First-principles data

TaCo (Pm-3m), -3% biaxial strain in the (001) plane by PET-OMat-S (machine-learned potential) (remark: not the ground state) → average volume per atom 14.3 Å³/atom
BaAg2SnSe4 (I-4) by r²SCAN (remark: doubtful: the cell's symmetry or starting geometry may have kept it from a lower structure) → DOS within ~0.4 eV of EF 0.409 states/eV per atom, total energy with respect to the I-42m-ordered phase 141.8 meV/atom
orthorhombic Mg3CdO4 (No. 65) by r²SCAN → average volume per atom 10.3 Å³/atom
hexagonal LiBeP (No. 194) by optPBE-vdW → hole effective mass (harmonic mean over directions) 0.480 m0
triclinic C6H8N10O10 (No. 2), biaxial ε∥ = +0.8%, (010) plane by rVV10 → average volume per atom 10.1 Å³/atom; vs experimental value: unstrained C6H8N10O10 (P-1): volume 10.11 Å³/atom (173 K, diffraction)
tetragonal Cs2ZrClBr5 (No. 107) by PET-MAD-S 1.6 (machine-learned potential) → B0 11 GPa
triclinic HfTiZr2O2 (No. 1), under an applied pressure of 4.5 GPa by HSE → theoretical bandgap energy 0.00 eV
U2IrC2 (I4/mmm) by GGA-PBEsol → enthalpy of formation -0.29 eV/atom